Simulation summary

ScGa2AlO6 (Cm); GGA-PBE; a 11.37 angstrom; unit-cell parameter b 3.062 angstrom; length of lattice vector c 6.449 angstrom; mass density 4.740 g cm⁻³; ⟨dNN⟩ 1.910 angstrom; ∠(a, c) of the conventional cell 106.4 deg
HfVO₄ (R3̄m), constrained to the HfSnO₄ lattice; r²SCAN; total magnetic moment per atom 0.17 μ_B/atom
cubic CsSnBr₃; DFT-LDA (remark: doubtful: the gap is so narrow that the bands may be inverted); orientationally averaged effective hole mass (harmonic average) 0.026 m_e
δ-HAlO₂ (Pmn2₁); PET-MAD-S 1.6 (machine-learned potential); mean atomic volume 7.1 Å³ per atom; vs observed: volume = 7.05 Å³/atom (diffraction)